Compound; Space group; System; Functional; Atomic volume [Å³/atom]; observed
cubic perovskite KO₃Ta; -; -; WC; 12.7; volume = 12.69 Å³/atom (298 K, diffraction)
AlCu₂; C2/c; -; PET-OMAD-S (machine-learned potential); 12.3; -
GaMgPt; I4mm; -; DFT (PBEsol); 15.6; -
Pb₅SSe₂Te₂; R3m; -; r2SCAN meta-GGA; 30.9; -
Cd5ZnSSe5; P3m1; -2% biaxial strain in the (0001) plane; r2SCAN meta-GGA; 26.7; -
CsF₆Os; R3̄m; -0.5% uniaxial strain along [1-100]; SevenNet-l3i5 (machine-learned potential); 19.1; -
double perovskite AlNbO₆Sr₂; -; -1.5% biaxial strain in the (001) plane; DFT (PBEsol); 11.5; -
6R-Se₂Ta; R3m; -0.5% uniaxial strain along [11-20]; HSE06+D3(BJ); 20.1; unstrained Se2Ta (P63/mmc): volume = 21.75 Å³/atom (diffraction)
Cu₂SiSrTe₄; I222; -; SOGGA; 26.9; -
SSeW; Pm; +0.75% uniaxial strain along [001]; r2SCAN+D3(BJ); 19.4; -
CSi₇; Pm; -; SevenNet-0 (machine-learned potential); 17.4; -
Na₂SbScTe₄; P2/m; -; rMS-RPBEl; 31.3; -
Cs2H2Te; C2/c; -; r2SCAN meta-GGA; 35.7; -
AsHgSn; C2; -; PET-OMat-S (machine-learned potential); 28.7; -
Pb₃SSeSnTe₂; Pmm2; -1.6% biaxial strain in the (001) plane; PET-OMAD-S (machine-learned potential); 29.2; -
C6H10F6N2Si; P2/c; at 8 GPa; rVV10; 7.6; C6H10F6N2Si (P2/c) at ambient pressure: volume = 9.40 Å³/atom (100 K, diffraction)